Q: What does DFT-PBE give for NbVAs₄ [Cm, #8]?
A: The cell length a is 9.279 Å, the lattice parameter b is 3.354 Å, the c lattice constant is 7.702 Å, the crystallographic density Dx is 7.069 g/cc, the nearest-neighbor distance averaged over all atoms is 2.583 Å and the lattice angle β of the conventional cell is 119.6 deg.

Task: estimate the DFT-r2SCAN result for P on the Si site (P_Si) (site 8 of 10) in SnGeSi₁₀ [Cm, #8] (5% P doping).
Answer: cell length a 14.47 Å, lattice parameter b 3.952 Å, c lattice constant 9.256 Å, average distance from the impurity site to the 4 nearest atoms 2.347 Å and relative change in volume per atom -0.759 %

Task: estimate the PBE+D3(BJ) result for Ta on the Hf site (Ta_Hf) in 1T-hafnium diselenide (1 in every 9 substituted).
Answer: cell length a 3.676 Å, c lattice constant 6.083 Å, average distance from the impurity site to the 6 nearest atoms 2.610 Å and relative change in volume per atom -2.010 %

In experiments on ZnAs (Pbca), a = 5.673, b = 7.275, c = 7.557 Å (300 K, diffraction, on the paper's own axes).
Q: What does DFT-PBE give for orthorhombic zinc monoarsenide?
A: The cell length a is 5.751 Å, the lattice parameter b is 7.330 Å and the c lattice constant is 7.645 Å.